{"formula": "tetragonal Ta₃SbS₁₀", "sg": "P4mm, no. 99", "xc": "PET-OMat-S (machine-learned potential)", "remark": "without LO-TO splitting", "highest-frequency Γ mode without LO–TO splitting [cm⁻¹]": 497}
{"formula": "tetragonal Mn₂TlS₂", "sg": "I4/mmm, no. 139", "xc": "PET-OMat-S (machine-learned potential)", "remark": "doubtful: it relaxed to a cell whose proportions differ from the given one's by over 8%; without LO-TO splitting", "highest-frequency Γ mode without LO–TO splitting [cm⁻¹]": 363}
{"formula": "antifluorite Li₂O", "case": "+3.6% biaxial strain in (001), no Poisson relaxation", "xc": "r2SCAN+D3(BJ)", "remark": "doubtful; without LO-TO splitting", "highest-frequency Γ mode without LO–TO splitting [cm⁻¹]": 551, "lab value": "unstrained Li2O (antifluorite, Fm-3m): highest zone-centre phonon = 520 cm⁻¹ (powder, Raman spectroscopy)"}
{"formula": "monoclinic Ga₅AlSbAs₅", "sg": "Pm, no. 6", "xc": "GFN1-xTB (tight binding)", "remark": "without LO-TO splitting", "highest-frequency Γ mode without LO–TO splitting [cm⁻¹]": 345}
{"formula": "tetragonal LiCuBr₂", "sg": "P-4m2, no. 115", "case": "biaxially strained by +1.5% in the (001) plane", "xc": "PBE+D3(BJ)", "remark": "without LO-TO splitting", "highest-frequency Γ mode without LO–TO splitting [cm⁻¹]": 334}
{"formula": "B2NP", "sg": "R3m", "case": "+0.75% biaxial strain in the (0001) plane", "xc": "GFN1-xTB (tight binding)", "remark": "without LO-TO splitting", "highest-frequency Γ mode without LO–TO splitting [cm⁻¹]": 947}
{"formula": "trigonal ordered ZnS₀.₅Se₀.₅", "sg": "P3m1, no. 156", "xc": "PBEsol", "remark": "without LO-TO splitting", "highest-frequency Γ mode without LO–TO splitting [cm⁻¹]": 331}
{"formula": "monoclinic ordered HfSi₀.₈₇₅Ge₀.₁₂₅", "sg": "C2/m, no. 12", "xc": "PET-MAD-S 1.6 (machine-learned potential)", "remark": "doubtful: it relaxed to a cell whose proportions differ from the given one's by over 8%; without LO-TO splitting", "highest-frequency Γ mode without LO–TO splitting [cm⁻¹]": 367}
{"formula": "B1 ZrN", "xc": "PBE", "remark": "without LO-TO splitting", "highest-frequency Γ mode without LO–TO splitting [cm⁻¹]": 477}
{"formula": "L12 Pt3In", "sg": "Pm-3m", "xc": "PBEsol", "remark": "without LO-TO splitting", "highest-frequency Γ mode without LO–TO splitting [cm⁻¹]": 187}
{"formula": "rhombohedral TiBiAl₂O₆", "sg": "R3, no. 146", "xc": "PET-OMat-S (machine-learned potential)", "remark": "without LO-TO splitting", "highest-frequency Γ mode without LO–TO splitting [cm⁻¹]": 678}
{"formula": "hexagonal WN", "sg": "P6₃mc, no. 186", "xc": "PBE", "remark": "without LO-TO splitting", "highest-frequency Γ mode without LO–TO splitting [cm⁻¹]": 712}